Computed values

## SrCuZnGa (R3m)
PET-OMat-S (machine-learned potential) results
volume: 22 Å³/atom

## SrLuCuS3 (Cmcm, orthorhombic)
DFT (PBEsol) results
volume: 20 Å³/atom
experimental value: volume 21.15 Å³/atom (298 K, diffraction)

## Ca3N2 (tricalcium dinitride) (P-3m1, trigonal), under biaxial strain of -1.2% in the (10-10) plane
SOGGA results
volume: 17 Å³/atom

## Mg2HfIn (C2/m, monoclinic)
HSE06 hybrid DFT results
volume: 21 Å³/atom

## Ba2Cu2Cd2S5 (C2/m, monoclinic)
SG4 results
volume: 22 Å³/atom

## MoSbAs (Cmc21, orthorhombic)
PET-MAD-S 1.6 (machine-learned potential) results
volume: 20 Å³/atom

## GaAl7N4P4 (R3m, rhombohedral)
r2SCAN meta-GGA results
volume: 15 Å³/atom

## In2Ga2P3Sb (Cmm2, orthorhombic)
r2SCAN meta-GGA results
volume: 25 Å³/atom

## CdZn5Te6 (P3m1, trigonal)
MACE-MPA-0 (machine-learned potential) results
volume: 31 Å³/atom

## WRu4Al3 (I4/mmm, tetragonal), -0.75% uniaxial deformation along [100]
HSE06 hybrid DFT results
volume: 13 Å³/atom

## monoclinic barium carbonate
DFT (PBEsol) results
volume: 15 Å³/atom
experimental value: BaCO3 (Pnma): volume 15.23 Å³/atom (298 K, diffraction)

## Ge2STe3 (Cm, monoclinic), under biaxial strain of +0.8% in the (001) plane
r2SCAN+D3(BJ) results
remark: doubtful: a label or description may not fit the structure that was computed
volume: 34 Å³/atom

## TiMo2RuN2 (Imm2, orthorhombic)
r2SCAN meta-GGA results
volume: 12 Å³/atom

## elemental silicon-I
PET-MAD-S 1.6 (machine-learned potential) results
volume: 20 Å³/atom
experimental value: volume 20.02 Å³/atom (298 K, diffraction)

## CdZnSn2Sb4 (I-4, tetragonal), P = 4.5 GPa
HSE06 hybrid DFT results
volume: 31 Å³/atom

## Mg2Cd2Zn2Te5Se (C2, monoclinic)
PET-MAD-S 1.6 (machine-learned potential) results
volume: 31 Å³/atom

## In3Bi2 (C2/m, monoclinic)
r2SCAN meta-GGA results
volume: 33 Å³/atom

## Zr2BTe (P63/mmc, hexagonal)
r2SCAN+SOC results
volume: 19 Å³/atom

## Mg3Zn3SnO8 (C2/m, monoclinic)
SevenNet-l3i5 (machine-learned potential) results
volume: 11 Å³/atom

## PtTe (P42/mmc)
r2SCAN meta-GGA results
volume: 27 Å³/atom
experimental value: PtTe (P63/mmc): volume 19.93 Å³/atom (diffraction)

## InAl5As3Sb3 (P3m1, trigonal), under biaxial strain of -1.5% in the (11-20) plane
r2SCAN meta-GGA results
volume: 26 Å³/atom

## BeZnTe2 (Cm, monoclinic)
HSE06 hybrid DFT results
volume: 25 Å³/atom

## OsGaIn (I4mm, tetragonal)
PET-OMat-S (machine-learned potential) results
volume: 17 Å³/atom

## Na4Br3F (Pm-3m, cubic)
r2SCAN meta-GGA results
volume: 24 Å³/atom

## Mg5ZnO6 (P-6m2, hexagonal)
LDA+U results
volume: 11 Å³/atom

## Cd6S5Se (P3m1)
DFT (PBEsol) results
volume: 25 Å³/atom

## LaPtNiAl (R3m)
DFT (PBEsol) results
volume: 19 Å³/atom

## Ga2PSb (Cm, monoclinic)
DFT (PBEsol) results
volume: 24 Å³/atom

## Mg3Zr2TiN6 (C2/m, monoclinic)
r2SCAN+SOC results
volume: 11 Å³/atom

## Mg2Si (dimagnesium silicide) (Fm-3m, cubic), +1% uniaxial deformation along [111]
r2SCAN meta-GGA results
volume: 21 Å³/atom
experimental value: unstrained Mg2Si (Fm-3m): volume 21.34 Å³/atom (diffraction)

## KRbNa2ZrTe4 (P2, monoclinic)
DFT (PBEsol) results
volume: 41 Å³/atom

## BeZn5SSe5 (Pm, monoclinic), P = 1 GPa
DFT (PBEsol) results
volume: 21 Å³/atom